Simulation summary

Task: estimate the DFT-PBEsol result for a 2D slab of Ga$_{4}$Se$_{3}$S.
Answer: EA 3.82 eV

In experiments on SnCdAs2 (I-42d), the electron affinity is 4.9 eV.
Task: estimate the DFT-PBEsol result for chalcopyrite SnCdAs$_{2}$ (110) (4.3 Å film).
Answer: EA 4.23 eV

Q: What does DFT-PBE give for GaAl$_{2}$As$_{3}$ (11$\bar{2}$0) in No. 156 (8.0 Å film)?
A: The EA is 4.18 eV.

Q: What does hybrid DFT (HSE06) give for a 2D slab of Zn$_{2}$PBr in No. 156 (4 layers) (remark: doubtful)?
A: The EA is 3.66 eV.

Task: estimate the DFT-PBEsol result for In$_{2}$PSb (11$\bar{2}$0) in No. 156 (6.6 Å film).
Answer: EA 4.40 eV

Task: estimate the r2SCAN+rVV10 result for Ge$_{2}$Sb$_{2}$Te$_{5}$ (010) in No. 8 (12.0 Å film).
Answer: EA 4.05 eV

Experimentally, WS2 (R3m) has an electron affinity of 3.62 eV (film, 1 layer, inverse photoemission with UPS).
Task: estimate the DFT (LDA) result for a 2D slab of WS$_{2}$ in No. 194 (3 layers).
Answer: EA 4.31 eV

Task: estimate the r2SCAN+D3(BJ) result for a 2D slab of 4H-CdI$_{2}$ in No. 186 (2 layers).
Answer: EA 3.81 eV

Task: estimate the MS2 result for a (100) film of RbAuS (about 10 Å thick).
Answer: EA 2.07 eV

Q: What does PBEsol+D3(BJ) give for a 2D slab of In$_{2}$TeSe in No. 160 (3 layers) (remark: doubtful)?
A: The EA is 4.38 eV.

Q: What does PBE+D3(BJ) give for a 2D slab of TiSSe in No. 186 (1 layer)?
A: The EA is 5.67 eV.

Q: What does PBE0@PBE give for a 2D slab of GaIn$_{5}$Te$_{6}$?
A: The EA is 3.24 eV.

Measurements on CdS (P63mc) find an electron affinity of 4.8 eV (single crystal, photoemission).
Q: What does DFT (LDA) give for zinc-blende CdS (110) in No. 216 (10.3 Å film)?
A: The EA is 4.74 eV.

Q: What does DFT-PBEsol give for a 2D slab of InTe?
A: The EA is 3.86 eV.

Q: What does DFT-PBEsol give for ZnCdMgTe$_{3}$ (10$\bar{1}$0) in No. 186 (7.7 Å film)?
A: The EA is 3.70 eV.

Q: What does DFT-PBEsol give for RbO (100) in No. 71 (4.2 Å film)?
A: The EA is 0.89 eV.